compound  space group  system  theory  remark  result  observed
CoCu  P4/nmm  -  MEAM (force field)  -  mean atomic volume 11.6 Å³ per atom  -
Pb₇S₃Se₄  Cm, no. 8  neutral Se-on-S antisite (Se_{S}) (site 2 of 3), 42-atom supercell  HISS  -  computed largest energy gap near the Fermi level 0.919 eV; computed energy separation between the highest filled and lowest empty states 0.919 eV  -
ordered TiNbGe₃.₅Si₀.₅  C2, no. 5  neutral Ge-on-Nb antisite (Ge_{Nb}) (next to 9 Ge and 1 Si), 24-atom supercell, referenced to the pure elements  DFT (r2SCAN)  -  defect formation enthalpy ΔH_f 4.06 eV  -
MgSc₂Pd₄Sn  R3̄m, no. 166  (112̄0) surface, 11.4 Å thick  vdW-DF2  -  electron work function 4.24 eV  -
VW₂  I4/mmm, no. 139  substitutional Ti on the vanadium site (Ti_{V}), substitution level 1/9  DFT (r2SCAN)  -  lattice parameter a 3.112 Å; c lattice constant 9.299 Å; average distance from the dopant site to its 8 nearest neighbors 2.706 Å; lattice volume change on a per-atom basis 0.631 %  -
CrRh₃  P6₃/mmc, no. 194  (0001) surface, 6.3 Å thick  DFT (r2SCAN)  doubtful  average DOS within approximately ±0.2 eV of the Fermi level 1.168 states/eV per atom; spin polarization around the Fermi energy 44.14 %; largest atomic spin magnetic moment 3.450 Bohr magnetons  -
Nb₃V₄Sn₂  P3̄m1, no. 164  -  PET-MAD-S 1.6 (machine-learned potential)  -  mean atomic volume 16.5 Å³ per atom  -
YPdGa₂  Cmcm, no. 63  -  DFT (r2SCAN)  -  average DOS within approximately ±0.2 eV of the Fermi level 0.382 states/eV per atom  -
TaWSi₄  P4/mmm, no. 123  (110) surface, 4.6 Å thick  MS0  -  average DOS within approximately ±0.2 eV of the Fermi level 0.626 states/eV per atom  -
SnO (tin(II) oxide)  Pca2₁, no. 29  sheet, 2-layer stack  r2SCAN+rVV10  -  computed VBM–CBM gap 2.45 eV  SnO (P4/nmm): optical gap 4.2 eV (nanostructure, 1 layer, electron energy-loss onset)
Bi2Sb2S3Se3  -  sheet  BEEF-vdW  doubtful  electron affinity χ 4.72 eV  -
VSn₃S₈  R3̄m, no. 166  neutral S-on-Sn antisite (S_{Sn}), 24-atom supercell, referenced to the pure elements  DFT (PBEsol)  -  defect formation enthalpy ΔH_f 2.04 eV  -